Computed values

compound & symmetry & system & functional & cell volume per atom [Å^3/atom] & measured \\
\hline
orthorhombic LiAl$_{5}$Sb$_{5}$I & Pmn2$_{1}$ & - & r²SCAN+rVV10 & 29.6 & - \\
orthorhombic GeS & - & - & HSE06 & 21.9 & volume = 20.54 Å³/atom (diffraction) \\
alpha-quartz SiO$_{2}$ & - & - & PBEsol & 12.8 & volume = 12.56 Å³/atom (diffraction) \\
orthorhombic Ca$_{3}$TeO$_{6}$ & Pna2$_{1}$ & no spin & r²SCAN+rVV10 & 13.7 & - \\